DFT results

Crystal  Space group  System  Method  Remark  Magnetic moment [μB per atom]  experiment
Li2CuMn3O8  R-3m  -  PBE  doubtful  0.6  -
Hg2CrO3  C2/c, monoclinic  -  r2SCAN  -  0.0  -
Sr2IrO4  I4/mmm  on the lattice of Sr2HfO4  LDA  -  0.0  unstrained Sr2IrO4 (I41/acd): saturation moment per atom = 0.0071 μB (polycrystal, 5 K, weak ferromagnet, moment at 70 kOe, vibrating sample magnetometer)
Fe7Co  Im-3m, cubic  (001)-plane biaxial strain: -1%  r2SCAN  -  2.5  -
InMnO3  P63/mmc  -2.4% biaxial strain in the (0001) plane  PBEsol  not the ground state  0.7  -
Li2CoGeO4  P2/m, monoclinic  under uniaxial strain of -1% in the [010] direction  PBE  -  0.4  -
VPtSe4  C2/m, monoclinic  -  PBE+D3(BJ)  -  0.2  -
FeCoPdNi  Pmmm, orthorhombic  under uniaxial strain of +3% in the [010] direction  PBEsol  -  1.4  unstrained Fe0.25Co0.25Ni0.25Pd0.25 (alloy, Fm-3m): saturation moment per atom = 1.458 μB (50 K, isothermal magnetization curve)
Mn2ZnS3  C2/m, monoclinic  ordered, space group Immm  vdW-DF2  not the ground state  1.5  -
NdBC  I4mm, tetragonal  -  PBEsol  -  1.0  -
CrCoF2Cl2  Cmmm, orthorhombic  -  rSCAN  -  0.2  -
RuBC  P-6m2, hexagonal  -  PBE  not the ground state  0.3  -